* CO₂ in P4₂/mnm, tetragonal, at 4 GPa: rSCAN calculated band gap 7.2 eV
* CsLiMnTe2 in I-4m2: LDA+U+SOC (remark: not the ground state) calculated band gap 1.3 eV
* KNbO3 in P4mm: LDA calculated band gap 1.5 eV
* Ba₂AuO₂Cl in R-3m, rhombohedral: r²SCAN calculated band gap 2.6 eV
* RbBaCO₃F in P-6m2, hexagonal: PBEsol calculated band gap 4.1 eV
* SbBPAs in Pmm2, orthorhombic: HSE06 calculated band gap 0.0 eV
* Cu₂GeTe₃ in Imm2, orthorhombic: HISS calculated band gap 0.0 eV
* kesterite Cu₂ZnSnS₄, +2.4% biaxial strain in the (001) plane: BEEF-vdW (remark: doubtful: the gap is so narrow that the bands may be crossed or inverted) calculated band gap 0.1 eV
* ScLiS₂ (scandium lithium sulfide) in P3m1, trigonal: HSE06 calculated band gap 2.9 eV
* SiO₂ in Pna2₁, orthorhombic: HSE06 calculated band gap 7.6 eV [expt.: SiO2 (P3121): band gap = 8.6 eV (XPS valence edge plus core-level electron energy loss onset)]
* MgS (magnesium sulfide) in R3m, rhombohedral, on the lattice of MgSe: DD-RSH-CAM calculated band gap 4.6 eV
* Sn2GeSi5 in P3m1, -0.8% biaxial strain in the (0001) plane: TPSS calculated band gap 0.0 eV
* Sr3CaN4H2 in P1: r²SCAN calculated band gap 0.0 eV
* CsRbNaAlH₆ in F-43m, cubic, +0.5% biaxial strain in the (001) plane: PBEsol calculated band gap 2.1 eV
* CsLaIn2I6 in R3, +1.6% biaxial strain in the (0001) plane: LDA (VWN) calculated band gap 2.1 eV
* ordered Na₂Al₀.₅In₀.₅I₃ in C2/m, monoclinic: AM05 calculated band gap 2.0 eV
* Te₄As₃PSe₂ in Cm, monoclinic: GW (G0W0 from r²SCAN) calculated band gap 0.7 eV
* intermetallic MgZrPdAl in F-43m, cubic: HSEsol+SOC calculated band gap 0.0 eV
* MnAlGe (manganese aluminum germanide) in I4mm, tetragonal, on the lattice of MnAlSi: LDA+SOC calculated band gap 0.3 eV [expt.: unstrained MnAlGe (P4/nmm): band gap = 0 eV (metallic, no gap)]
* Hf₃C₂F in P-3m1, trigonal, on the lattice of Hf3C2N: r²SCAN calculated band gap 0.0 eV
* intermetallic PbSn in R-3m, rhombohedral, -2% uniaxial strain along [1-100]: HSE06 calculated band gap 0.0 eV
* intermetallic ZrTaAu in P4/nmm, tetragonal: HSE06 calculated band gap 0.0 eV
* ordered In₀.₂₅Al₀.₇₅P₀.₇₅Sb₀.₂₅ in Pmm2, orthorhombic, +3% biaxial strain in the (001) plane, other dimensions held: DD-PBE0 calculated band gap 1.5 eV
* Hf3ZrO8 in I-42m: HSE06 calculated band gap 6.2 eV
* half-Heusler TiPtGe in F-43m, -0.75% uniaxial strain along [110]: B1WC calculated band gap 1.8 eV
* HfScB₄ (hafnium scandium boride) in P6/mmm, hexagonal, 1 + 1 superlattice: r²SCAN+rVV10 calculated band gap 0.0 eV
* intermetallic AlRh in Cmmm, orthorhombic: PBEsol+DMFT calculated band gap 0.0 eV
* Cs₂AgAuTe₂ (cesium silver gold telluride) in P-6m2, hexagonal, -0.5% uniaxial strain along [0001]: HSE06 calculated band gap 0.3 eV
* Pt6ZnGa in Cmmm: PBEsol calculated band gap 0.0 eV
* IrBr₃ (iridium bromide) in C2/m, monoclinic: SOGGA11-X calculated band gap 4.9 eV
* Te₂Se in R3m, rhombohedral, at 1 GPa: MN15 calculated band gap 1.7 eV
* HfZrSi (hafnium zirconium silicide) in P4/nmm, tetragonal, on the lattice of HfTiSi: HISS calculated band gap 0.0 eV